[DFT (LDA)] B2 RhAl [Pm-3m]: elastic stiffness c44 = 124.0 GPa, ν_H = 0.302, longitudinal wave velocity of the polycrystalline aggregate = 6.593 km s⁻¹, isotropic aggregate V_S = 3.514 km s⁻¹, Debye temperature derived from elastic moduli = 499.1 K
[PBE0@PBE] 10H-zinc(II) sulfide, -0.5% [11-20] uniaxial strain: computed band gap = 4.08 eV; vs experiment: unstrained ZnS (phase not stated): band gap = 3.54 eV (298 K)
[LAK] Ag3 In2 Sn1 [P4/mmm, tetragonal] (remark: doubtful: it includes the strain energy of another functional's geometry): formation energy = 0.14 eV/atom
[DFT (r2SCAN)] Pd [I4/mmm]: average DOS within approximately ±0.2 eV of the Fermi level = 1.433 states/eV per atom, Fermi velocity averaged over the Fermi surface = 4.328 10⁵ m/s, energy relative to hcp = 3.29 meV/atom
[DFT (r2SCAN)] Ga3 Mn2 Na1 O8 [Pmna, orthorhombic]: largest local magnetic moment (spin contribution) = 3.770 μB
[optB88-vdW] Mo3 Se8 W1 [Pmm2, orthorhombic], +1.5% (010) biaxial strain, out-of-plane dimension fixed: computed min. direct gap = 1.151 eV
[DFT (PBEsol)] Nb2 W5 [C2/m, monoclinic]: cell length a = 9.541 Å, unit-cell edge length b = 4.499 Å, lattice parameter c = 5.277 Å, mass density = 16.28 g/cm^3, ⟨d_NN⟩ = 2.745 Å, β (conventional cell) = 95.84 degrees
[DFT (r2SCAN)] PbSnSTe [P4/mmm], at 2 GPa: volume = 29.0 Å³/atom
[PET-OMat-S (machine-learned potential)] TaRuIrCo [Pmmm], +3.6% uniaxial strain along [010]: E_strain = 13.08 meV/atom, uniaxial tensile stress (negative in compression) = 8.117 GPa
[DFT (PBEsol)] Ge1 O8 Si2 Sn1 [C2, monoclinic]: formation energy = -2.12 eV/atom
[SevenNet-l3i5 (machine-learned potential)] Au7 Cu3 [C2, monoclinic]: VRH shear modulus G = 22.97 GPa, E_Hill = 65.19 GPa
[LDA+U] sarcopside-type Ni3P2O8 [P2_1/c, monoclinic], +3% [010] uniaxial strain: largest local magnetic moment (spin contribution) = 1.729 μB
[DFT (PBEsol)] HfNb3Si4 [Pmmm], at 4 GPa: cell length a = 3.571 Å, unit-cell edge length b = 4.589 Å, lattice parameter c = 7.533 Å, mass density = 7.663 g/cm^3, ⟨d_NN⟩ = 2.586 Å, smallest first-neighbour distance of silicon = 2.570 Å
[MACE-MPA-0 (machine-learned potential)] Al3 Cu1 [C2/m, monoclinic], -1.2% [100] uniaxial strain (remark: without LO-TO splitting): highest-frequency Γ mode without LO–TO splitting = 320 1/cm
[DFT (LDA)] In1 N2 Sc1 [C2/m, monoclinic], strained +2.25% in shear between [001] and [010]: E_strain = 2.186 meV/atom, τ = 2.671 GPa
[GW (G0W0@PBE)] Al3 Ga1 N4 [P3m1, trigonal], -0.8% [0001] uniaxial strain: computed band gap = 5.11 eV; vs experiment: Al0.75Ga0.25N (alloy, wurtzite, P63mc): band gap = 5.25 eV (film, 300 K, deep-UV photoluminescence)
[PET-OMat-S (machine-learned potential)] Cd1 Se2 Zn1 [P6_3mc, hexagonal], (0001) in-plane biaxial strain of +1.5%: E_strain = 3.336 meV/atom, half-trace of the in-plane stress tensor (compression negative) = 1.301 GPa
[DFT (r2SCAN)] Al3 Co1 [P4/mmm, tetragonal], (001) in-plane biaxial strain of +2.4%: computed band gap = 0.00 eV
[HSE06@PBE] Al1 As1 Ga1 Sb1 [R3m, rhombohedral]: computed min. direct gap = 0.857 eV
[PBE+U] Na2Mn3RuO8 [P63mc]: largest local magnetic moment (spin contribution) = 4.050 μB
[WC] chalcopyrite ZGP: electron effective mass m* = 0.36 m₀
[DFT (LDA)] Au1 Na1 Te1 [P4/nmm, tetragonal]: elastic stiffness c44 = 2.80 GPa, ν_H = 0.406
[DFT (PBEsol)] zinc-blende scandium mononitride: ν_H = 0.365, longitudinal wave velocity of the polycrystalline aggregate = 7.778 km s⁻¹, isotropic aggregate V_S = 3.585 km s⁻¹, Debye temperature derived from elastic moduli = 496.3 K; vs experiment: ScN (Fm-3m): Debye temperature = 721 K
[PET-MAD-S 1.6 (machine-learned potential)] Au1 Zn2 [I4/mmm, tetragonal], +0.75% [110] uniaxial strain (remark: without LO-TO splitting): highest-frequency Γ mode without LO–TO splitting = 171 1/cm
[DFT (r2SCAN)] C2 Hf3 N4 Nb3 [Cm, monoclinic]: formation energy = -1.42 eV/atom
[DFT (r2SCAN)] Ni2 O7 Ta2 [Ima2, orthorhombic]: magnetic moment = 0.00 μ_B/atom
[DFT (r2SCAN)] Nb1 O8 Ta1 W2 [Cmm2, orthorhombic], (010) in-plane biaxial strain of -1%: d_max from O to its first coordination shell = 2.108 Å, out-of-plane strain normal to (010) = 0.399 %
[DFT (PBEsol)] C3 Si1 [R3m, rhombohedral], (0001) in-plane biaxial strain of +1.5%: cell length a = 2.863 Å, lattice parameter c = 13.99 Å, mass density = 3.217 g/cm^3, ⟨d_NN⟩ = 1.651 Å, smallest first-neighbour distance of silicon = 1.804 Å, d_max from Si to its first coordination shell = 1.888 Å
[DFT (PBEsol)] In3AlO6 [R-3], R3 order with 12% unlike pairs: formation energy = -1.97 eV/atom
[AM05] Mg1 Se2 Te2 Zn3 [P3m1, trigonal], (0001) in-plane biaxial strain of +0.8%: electron effective mass m* = 0.13 m₀
[DFT (LDA)] Bi3 In4 P1 [Amm2, orthorhombic]: formation energy = 0.04 eV/atom
[SevenNet-0 (machine-learned potential)] corundum-type indium sesquioxide: relative energy vs. the Ia-3 polymorph = 28.49 meV/atom